Calculated properties

formula & symmetry & system & expt. & functional & remark & result \\
\hline
Cs2ClBr & P4mm & - & - & HSEsol & - & calculated direct gap Eg,dir 5.455 eV \\
PdMnSbBi & P3m1, #156 & - & - & PET-OMat-S (machine-learned potential) & - & bulk modulus B 68 GPa \\
ordered InSe0.75S0.25 & P3m1, #156 & - & - & HSE06@PBE & - & calculated band gap Eg 1.00 eV \\
Cs2Se & P21/c, #14 & - & - & PBE+D3(BJ) & - & formation energy per atom -1.34 eV atom⁻¹ \\
ordered Ge1.5Si1.5N4 & C2, #5 & (100) plane strained biaxially by -3% & - & DFT-PBEsol & doubtful & hole effective mass (harmonic mean over directions) 1.311 m₀; strain energy 16.97 meV/atom \\
TiBiO3 & R-3, #148 & - & - & optB88-vdW & - & calculated band gap Eg 0.81 eV \\
MgSn5O6 & P4mm, #99 & (001) plane strained biaxially by +1.5% & - & r2SCAN+D3(BJ) & - & effective mass of electrons 0.37 m₀ \\
TaNi3 & Pmmn, #59 & - & volume 12.22 Å³/atom (diffraction) & DFT-PBE & - & volume per atom 12.4 Å3/atom \\
ordered RuGe0.5Si0.5 & P21, #4 & - & - & DFT-PBE & without LO-TO splitting & top zone-centre optical mode 413 cm-1 \\
Fe4Co3Ni & Cmmm, #65 & - & - & MEAM (force field) & - & bulk modulus B 207 GPa \\
TaN & P63mc & - & TaN (hexagonal): Young's modulus 590 GPa & DFT-r2SCAN & - & density of electronic states g(E) within roughly 0.2 eV on either side of the Fermi level 0.184 states/eV per atom; average band velocity magnitude at EF 2.756 10⁵ m/s; Hill-averaged shear modulus GH 78.90 GPa; Hill-averaged Young's modulus 215.2 GPa; elastic tensor component C11 345.6 GPa; elastic tensor component C12 173.0 GPa \\
HfZrSiGeTe8 & - & sheet, uniaxially strained by +2% along a shortest lattice vector, transverse dimensions unchanged & - & DFT-r2SCAN & - & effective mass of electrons 0.30 m₀ \\